First-principles data

Formula, Symmetry, Case, Method, Remark, Result, expt.
ordered Ta0.5Nb0.5C, P-3m1, at 12 GPa, MACE-MPA-0 (machine-learned potential), -, volume 13 Å³ per atom, -
CdZn5STe3Se2, Pm, -, M08-HX, -, theoretical band gap 4.0 eV, -
SrGeF, R-3m, +2.25% shear strain between [1-100] and [11-20], HSE, -, theoretical smallest direct gap 1.097 eV; energy relative to the unstrained cell 1.236 meV/atom; shear stress 0.840 GPa, -
Rb3CoH6, Fm-3m, -1.2% biaxial strain in the (111) plane, HSE, -, volume 15 Å³ per atom, -
TbOF, Cmme, -, WC, -, largest spin moment on one atom 5.906 μB, -
ZnPbHg6S8, Pm, -, GGA-PBEsol, -, volume 26 Å³ per atom, -
beta-Be3N2, -, +3% biaxial strain in the (0001) plane, GGA-PBEsol, -, volume 7 Å³ per atom, unstrained Be3N2 (Ia-3): volume 6.75 Å³/atom (diffraction)
Ta4VFe5, P4/mmm, -, BEEF-vdW, doubtful: it includes the strain energy of another functional's geometry, energy of formation -0.1 eV per atom, -
Ba6Tc2N6O, R-3, -, r²SCAN, without LO-TO splitting, top optical phonon 826 cm⁻¹, -
Al7P2AsSb4, R3m, -, r²SCAN, -, hole mass (harmonic mean over directions) 0.295 m_e, -
ZnInSbTe, R3m, -, PET-OMAD-S (machine-learned potential), -, lowest optical phonon at the zone centre (negative if imaginary) 41.16 cm⁻¹, -
C4N5Se3, P-1, +2% biaxial strain in the (001) plane, HSE03, -, theoretical band gap 0.0 eV, -
rhombohedral KNbO3, R3m, -, PET-OMat-S (machine-learned potential), -, volume 14 Å³ per atom, KNbO3 (P4mm): volume 12.98 Å³/atom (diffraction)
Li2MgZrSeS3, Pm, -, HSE, -, theoretical band gap 1.4 eV, -
LaLuCu2O5, Cm, "+3.6% uniaxial strain along [010], other dimensions held", MACE-MPA-0 (machine-learned potential), -, "energy relative to the unstrained cell 12.51 meV/atom; uniaxial stress, positive in tension 8.174 GPa", -
Zr3Si5C8, P3m1, on the lattice of Ti3Si5C8, r²SCAN, -, mean distance to the nearest neighbour 1.876 Å; mean distance from the Zr site to its 4 nearest neighbours 2.071 Å, -